{"compound": "Ba₃IrO₆", "space_group": "No. 12", "method": "r²SCAN", "remark": "not the ground state", "volume per atom [Å^3/atom]": 16.8}
{"compound": "Sc₂SSe₂", "space_group": "No. 71", "method": "PBEsol", "volume per atom [Å^3/atom]": 22.2}
{"compound": "Na₃Hg₂In₃Te₈", "space_group": "No. 81", "method": "r²SCAN", "volume per atom [Å^3/atom]": 37.6}
{"compound": "Au₄PdSn₃", "space_group": "No. 25", "method": "PET-MAD-S 1.6 (machine-learned potential)", "volume per atom [Å^3/atom]": 21.8}
{"compound": "Zr₄GaSiC₂", "space_group": "No. 187", "method": "AM05", "volume per atom [Å^3/atom]": 16.2}
{"compound": "rhombohedral Al4C3", "space_group": "R-3m", "system": "+2% uniaxial strain along [11-20]", "method": "PET-MAD-S 1.6 (machine-learned potential)", "volume per atom [Å^3/atom]": 11.7, "lab value": "unstrained Al4C3 (R-3m): volume = 11.42 Å³/atom (diffraction)"}
{"compound": "S", "space_group": "No. 63", "method": "r2SCAN+D3(BJ)", "volume per atom [Å^3/atom]": 23.9, "lab value": "S (Fddd): volume = 26.15 Å³/atom (293 K, diffraction)"}
{"compound": "RbNa2P", "space_group": "Fm-3m", "method": "HSE06", "volume per atom [Å^3/atom]": 24.8}